Calculated properties

GGA-PBEsol run on RuNiSi2 (space group P4/mmm), at 3 GPa finished: volume = 11.5 Å³ per atom
GGA-PBE run on MnFeNi₆ (space group P4/mmm), +1.5% biaxial strain parallel to (001) finished: volume = 11.4 Å³ per atom
rVV10 run on Sn₂BiNbO₆ (space group Pmm2) finished: volume = 17.1 Å³ per atom
SevenNet-0 (machine-learned potential) run on ordered InSb₀.₅As₀.₅ (space group P4̄m2) finished: volume = 33.0 Å³ per atom
PET-MAD-S 1.6 (machine-learned potential) run on Tl3VSe4 (space group I-43m), -1.5% biaxial strain in the (001) plane finished: volume = 29.5 Å³ per atom
GGA-PBE run on magnesium oxide (MgO) (space group Pm3̄n) finished: volume = 14.9 Å³ per atom [observed: MgO (Fm-3m): volume = 9.31 Å³/atom (296 K, diffraction)]
GGA-PBEsol run on CuPt-ordered Ga2PAs (space group R3m), +1% biaxial strain in the (0001) plane finished: volume = 21.7 Å³ per atom
GGA-PBEsol run on La4310 (La₄Ni₃O₁₀) (space group I4/mmm), -1.6% biaxial strain parallel to (001) finished: volume = 11.4 Å³ per atom [observed: unstrained La4Ni3O10 (Cmce): volume = 12.16 Å³/atom (diffraction)]
r²SCAN run on ordered Zr₀.₅Ti₀.₅VCo₂Si₂ (space group Pm), +1% biaxial strain parallel to (001) finished: volume = 12.9 Å³ per atom
PET-MAD-S 1.6 (machine-learned potential) run on Ga4NAs3 (space group P3m1) finished: volume = 19.8 Å³ per atom
GGA-PBE run on K4BiAsO5 (space group Amm2) finished: volume = 22.6 Å³ per atom
GGA-PBEsol run on TiGeSi (space group Fdd2), +1.5% strain applied along the [010] axis finished: volume = 14.8 Å³ per atom
PET-OMat-S (machine-learned potential) run on Hf3MoN2 (space group Amm2), +2.4% uniaxial strain along [001] finished: volume = 14.8 Å³ per atom
PET-OMat-S (machine-learned potential) run on In3GaAl2N6 (space group P3m1) finished: volume = 13.5 Å³ per atom
PET-OMat-S (machine-learned potential) run on NaPbI₃ (space group Pm3̄m) finished: volume = 50.9 Å³ per atom
GGA-PBEsol run on Na₃BaLuSe₄ (space group P4̄3m), +0.5% strain applied along the [001] axis finished: volume = 32.6 Å³ per atom
GGA-PBE run on Cs₂TeBr₃I₃ (space group R3m) finished: volume = 45.2 Å³ per atom
PET-OMat-S (machine-learned potential) run on Ni₂AuSn (space group P4/mmm), +1.2% biaxial strain parallel to (001) finished: volume = 14.9 Å³ per atom
GGA-PBE run on CaFe2Ga6Al3 (space group P6/mmm) finished: volume = 16.9 Å³ per atom
GGA-PBEsol run on Fe6AgNi (space group P-6m2) finished: volume = 11.4 Å³ per atom
r²SCAN run on PbGe (space group P63mc), +0.75% biaxial strain in the (11-20) plane finished: volume = 32.1 Å³ per atom
GGA-PBE run on SnGeSi (space group Cm), +1.6% biaxial strain parallel to (100) finished: volume = 26.9 Å³ per atom
MACE-MPA-0 (machine-learned potential) run on Cd4SSeTe2 (space group P3m1), +1.5% biaxial strain in the (0001) plane finished: volume = 33.1 Å³ per atom
CHGNet 0.3.0+D3(BJ) (machine-learned potential) run on Ba₂TiSnO₆ (space group Pmm2), +1% biaxial strain parallel to (001) finished: volume = 13.9 Å³ per atom